Simulation summary

optB88-vdW predicts that WNbTe4 (space group No. 11) has a calculated energy gap of 0.0 eV.

rev-vdW-DF2 predicts that ordered Ge0.875Si0.125C (space group No. 156) ((0001) plane strained biaxially by +1.6%, remaining dimensions unchanged) has a calculated energy gap of 0.0 eV.

optB88-vdW predicts that SnSTe (space group P-3m1) has a calculated energy gap of 0.0 eV.

DFT (PBEsol) predicts that Fe2NiB (space group No. 82) (ε_biax = +1.5% in the (001) plane) has a calculated energy gap of 0.0 eV.

DFT (PBEsol) predicts that CSi7 (space group No. 156) (external pressure of 6 GPa) has a calculated energy gap of 0.0 eV.

AM05 gives ordered Hg0.6Zn0.2Cd0.2Se0.2Te0.8 (space group No. 8) a calculated energy gap of 0.0 eV.

PBE+D3(BJ) predicts that ordered In0.5Al0.5P0.5Sb0.5 (space group No. 156) (in the unit cell of InAlAsSb) has a calculated energy gap of 0.0 eV.

DFT (PBEsol) gives ordered Mg0.5Zn0.5Te (space group No. 160) (-1.5% axial strain along [11-20] at fixed cross-section) a calculated energy gap of 1.3 eV.

DFT-LDA gives W3Mo5 (space group Cmm2) (+1.2% uniaxial strain along [100]) a calculated energy gap of 0.0 eV.

DFT (PBEsol) gives VAl (space group P-6m2) a calculated energy gap of 0.0 eV.

DFT (PBEsol) predicts that TiNi6Ge3Si3 (space group No. 187) has a calculated energy gap of 0.0 eV.

HSE06 hybrid DFT predicts that ZnS (space group No. 194) has a calculated energy gap of 1.5 eV. Experimentally, ZnS (phase not stated) has a band gap of 3.54 eV (300 K, direct).

PW91 predicts that BiI (space group No. 216) has a calculated energy gap of 0.0 eV. Experiment gives BiI (C2/m) a band gap of 0.14 eV (ARPES on cleaved).

r2SCAN+D3(BJ) predicts that ordered In0.5Ga0.5S0.25Se0.75 (space group No. 156) ((0001) plane strained biaxially by +2%, remaining dimensions unchanged) has a calculated energy gap of 0.5 eV.

PBEsol0 gives zinc-blende GaAs (space group F-43m) (at 4 GPa) a calculated energy gap of 1.7 eV. In experiments on GaAs (F-43m) at ambient pressure, the band gap is 1.42 eV (300 K, bulk).

HSE03 predicts that HfZrTiSiO8 (space group I-4m2) (+2% biaxial strain in the (110) plane, other dimensions held) has a calculated energy gap of 4.9 eV.